compound & symmetry & system & lab value & theory & remark & result \\
\hline
CdEu$_6$In & P-6m2, hexagonal & - & - & PBEsol & - & net spin moment 5.55 μ_B/atom \\
CdO$_2$Pb & P4mm, tetragonal & - & - & rev-vdW-DF2 & - & volumetric mass density 8.182 g/cc; average nearest-neighbor distance 2.266 angstrom; lattice parameter a 4.263 angstrom; average distance from the Pb site to its 4 nearest neighbors 2.407 angstrom \\
cubic AlLaO$_3$ & Pm-3m, cubic & - & volume 11.11 Å³/atom (diffraction) & PBE & - & mean atomic volume 11.1 Å³ per atom \\
CaGe$_3$S$_2$Se$_2$ & P4/mmm, tetragonal & - & - & PBEsol & - & volumetric mass density 4.659 g/cc; average nearest-neighbor distance 2.767 angstrom; lattice parameter a 5.561 angstrom; c lattice constant 5.533 angstrom; average distance from the Ge site to its 6 nearest neighbors 2.776 angstrom \\
δ-AuSn & P6$_3$/mmc, hexagonal & -1.5% equibiaxial strain in (11-20) & - & WC & - & DOS near E$_F$ (about ±0.2 eV) 0.330 states/eV per atom; Fermi velocity averaged over the Fermi surface 11.27 10⁵ m/s; strain energy 4.183 meV per atom; ⟨σ$_∥$⟩ (tension positive) -2.042 GPa \\
HfO$_6$V$_2$ & C222, orthorhombic & ferromagnetic (110) planes stacked antiferromagnetically & - & rSCAN & - & net spin moment 0.00 μ_B/atom \\
chalcopyrite CuGaTe$_2$ & I-42d, tetragonal & - & bulk modulus 51.5 GPa (from speeds of sound) & WC & - & bulk modulus B 56 GPa \\
C$_3$Hf$_2$Ti & P-3m1, trigonal & - & - & PET-OMAD-S (machine-learned potential) & - & lowest Γ-point phonon frequency excluding acoustic modes (imaginary reported as negative) 115.7 cm^-1 \\
AsBrMg$_2$ & R3m, rhombohedral & pressure: 2 GPa & - & PBE & - & mean atomic volume 27.6 Å³ per atom \\
GeO$_4$Si & F-43m, cubic & constrained to the SnSiO$_4$ lattice & - & LDA & - & effective mass of electrons 0.35 mₑ \\
PtSe$_4$Sn & P-3m1, trigonal & -1% equibiaxial strain in (0001) & - & r2SCAN & - & theoretical E$_g$ 0.00 eV \\
IrRu & P-6m2, hexagonal & - & - & SCAN & - & E$_{form}$ -0.04 eV/atom \\
rock-salt AgBr & Fm-3m, cubic & +1% equibiaxial strain in (111) & unstrained AgBr (Fm-3m): band gap 2.8 eV (probably from optical gap) & HSE06 & - & theoretical E$_g$ 2.00 eV \\
CSn & R3m, rhombohedral & - & - & PET-MAD-S 1.6 (machine-learned potential) & - & mean atomic volume 16.1 Å³ per atom \\
Au$_4$Hf$_3$ & R-3, rhombohedral & - & - & PBEsol & - & E$_{form}$ -0.49 eV/atom \\
Cu$_3$GeSe$_4$ & - & 2D slab & - & PBE & - & average nearest-neighbor distance 2.462 angstrom; geometric thickness (center to center of the outermost atoms) 1.933 angstrom; lattice parameter a 6.685 angstrom; average distance from the Cu site to its 4 nearest neighbors 2.426 angstrom \\
GeSb$_2$SeTe$_3$ & R3m, rhombohedral & +0.8% equibiaxial strain in (0001) & - & rev-vdW-DF2 & - & strain energy 0.855 meV per atom; ⟨σ$_∥$⟩ (tension positive) 0.563 GPa \\
Mn$_2$SeTe & P3m1, trigonal & - & - & HSE06 & not the ground state & maximum spin magnetic moment on a single atom 4.522 Bohr magnetons \\
CrN$_5$Ti$_4$ & Immm, orthorhombic & - & - & PBEsol & - & mean atomic volume 9.1 Å³ per atom \\
B3 CZr & - & - & CZr (Fm-3m): volume 12.98 Å³/atom (298 K, diffraction) & optB88-vdW & - & mean atomic volume 16.6 Å³ per atom \\
ReSSe & R3m, rhombohedral & constrained to the WSSe lattice & - & PBE+D3(BJ) & - & DOS near E$_F$ (about ±0.2 eV) 0.890 states/eV per atom; Fermi velocity averaged over the Fermi surface 2.725 10⁵ m/s \\
CdI2-type HfS$_2$ & - & +1.6% equibiaxial strain in (0001) & - & PET-OMat-S+D3(BJ) (machine-learned potential) & - & strain energy 5.621 meV per atom; ⟨σ$_∥$⟩ (tension positive) 2.596 GPa \\
Mg5ZnTe6 & P31m & on the lattice of ZnCd5Te6 & - & r2SCAN & - & reciprocal of the direction-averaged inverse hole effective mass 0.456 mₑ \\
C$_3$GeSn$_4$ & P-43m, cubic & - & - & PBE & - & mean atomic volume 19.3 Å³ per atom \\